First-principles data

We ran revPBE0 on CaCdO4V (Cm, no. 8) and found that its calculated energy band gap is 3.86 eV.
We ran HSE06 on TiMoAgAl (Pmmm) and found that its calculated energy band gap is 0.00 eV.
We ran revM11 on As2Au2Cs3Rb (Pm, no. 6) and found that its calculated energy band gap is 5.38 eV.
We ran r2SCAN on Pt2Ti (Immm, no. 71) and found that its calculated energy band gap is 0.00 eV.
We ran HSE06 on Al3Ga2N2P3 (R3m, no. 160) and found that its calculated energy band gap is 0.25 eV.
We ran r2SCAN+D4 on RbF2 (I4/mmm) (+3% uniaxial strain along [100], other dimensions held) and found that its calculated energy band gap is 0.00 eV.
We ran r2SCAN on AsSc2Se (R-3m, no. 166) (at the lattice parameters of Sc2AsS) and found that its calculated energy band gap is 0.00 eV.
When Rb2LaYTe4 (P2/m) is calculated with WC, the calculated energy band gap is 1.43 eV.
When CsF6FrPb2 (Fm-3m, no. 225) (under biaxial strain of -0.8% in the (111) plane) is calculated with HSE06, the calculated energy band gap is 3.88 eV.
We ran rev-vdW-DF2 on B2 ScZn (Pm-3m, no. 221) and found that its calculated energy band gap is 0.00 eV.
We ran HSE06 on Ge2Ti2VZr (P-4m2, no. 115) and found that its calculated energy band gap is 0.00 eV.
When AgBS2 (Cc, no. 9) (under 4 GPa pressure) is calculated with evGW0@r2SCAN, the calculated energy band gap is 1.83 eV.
When AcBr2I (Cmcm, no. 63) (+3% strain along [010], no Poisson relaxation) is calculated with r2SCAN, the calculated energy band gap is 3.31 eV.
We ran r2SCAN on YGa4N5 (I4/m) (on the lattice of ScGa4N5) and found that its calculated energy band gap is 1.80 eV.
In the lab, ReSSe (alloy, P-1) shows an optical gap of 1.39 eV (exciton peak in optical absorption). When ReSSe (F-43m, no. 216) is calculated with HSE06, the calculated energy band gap is 1.03 eV.
When Cu4InSn (F-43m, no. 216) is calculated with HSE06, the calculated energy band gap is 0.00 eV.